Simulation summary

When BiFeO3 (R3c) is measured, the ordered moment is 3.8 μB (for Fe, approximate). rhombohedral BiFeO3 was studied in DFT-PBE, where its largest atomic spin magnetic moment equals 3.879 Bohr magnetons. Within PBEsol+D3(BJ), Ga6Al2TeSe7 [P3m1] (remark: doubtful) is found to have an electron band mass of 0.42 mₑ. Ge3C [P3m1] was studied in rev-vdW-DF2, where its DOS near EF (about ±0.2 eV) equals 0.111 states/eV per atom. Within DFT-r2SCAN, tetragonal HfSe4Sn [P4/mmm] is found to have a DOS near EF (about ±0.2 eV) of 0.547 states/eV per atom. Within DFT-PBE, monoclinic GaIn5Sb6 [C2/m] (at 0.5 gigapascals) is found to have a mean atomic volume of 28 Å³/atom. Within DFT-PBE, Al [Fm-3m] (at 16 GPa) is found to have a DOS near EF (about ±0.2 eV) of 0.338 states/eV per atom and a Fermi-surface average of vF of 14.78 10⁵ m/s. Within MS2, tetragonal AsLi2O6Ta [P4/m] is found to have a formation enthalpy of -2.1 eV atom⁻¹. AuCu3-type In3Y [Pm-3m] was studied in PET-OMat-S (machine-learned potential), where its speed of sound (longitudinal, polycrystalline) equals 3.228 km/s, its transverse elastic wave velocity in the polycrystal equals 1.590 km/s and its elastic-constant Debye temperature TD equals 181.1 K. Within DFT-r2SCAN, monoclinic FeRuS4 [P2/m] (+1.5% (010) biaxial strain, out-of-plane dimension fixed) is found to have a calculated direct band gap of 1.441 eV. Measurements on O4SiZr (I41/amd) find a shear modulus of 109.3 GPa (single crystal, 295 K, Voigt-Reuss-Hill average of measured adiabatic elastic constants). Measurements on O4SiZr (phase not stated) find a Poisson's ratio of 0.25 (298 K). Measurements on O4SiZr (zircon, I41/amd) find a Young's modulus of 226 GPa (ceramic, sintered product). Within MACE-MPA-0 (machine-learned potential), cubic O4SiZr [F-43m] is found to have a Hill-averaged shear modulus GH of 15.52 GPa, a Young's modulus (Voigt–Reuss–Hill average) of 44.25 GPa, a stiffness matrix element C11 of 113.2 GPa, a stiffness matrix element C12 of 92.58 GPa, a stiffness matrix element C44 of 20.41 GPa and a Poisson's ratio (Hill) of 0.426. cubic Cs4S4Se [P-43m] was studied in DFT-r2SCAN (remark: doubtful), where its directional harmonic mean hole mass ⟨1/mh*⟩⁻¹ equals 7.014 mₑ. monoclinic Ge3Pt8Si5 [Pm] (+1% (001) biaxial strain, out-of-plane dimension fixed) was studied in DFT-PBE, where its DOS near EF (about ±0.4 eV) equals 0.278 states/eV per atom, its E(ε) − E(0) equals 2.865 meV atom⁻¹ and its mean biaxial stress (tension positive) equals 3.371 GPa. A nanosheet of SeTeW (strained +1% along both in-plane axes) was studied in r2SCAN+D3(BJ) (remark: without LO-TO splitting), where its maximum zone-center phonon frequency (no LO-TO splitting) equals 281 1/cm. monoclinic Al4Ni [C2/m] (at 10 gigapascals) was studied in DFT (LDA), where its unit-cell parameter a equals 8.779 angstrom, its b equals 2.716 angstrom, its unit-cell edge length c equals 6.408 angstrom, its volumetric mass density equals 4.235 g/cc and its average distance from each atom to its closest neighbor equals 2.492 angstrom. Experiment gives Mn4N (Pm-3m) a saturation moment per atom of 0.2 μB (0 K). cubic Mn4N [Pm-3m] was studied in DFT-PBEsol (remark: doubtful), where its net magnetization equals 0.3 Bohr magnetons per atom. tetragonal Al2GaInSb4 [P-4m2] (under uniaxial strain of +2% in the [110] direction, other dimensions fixed) was studied in HSE06@PBE, where its calculated band gap equals 0.7 eV.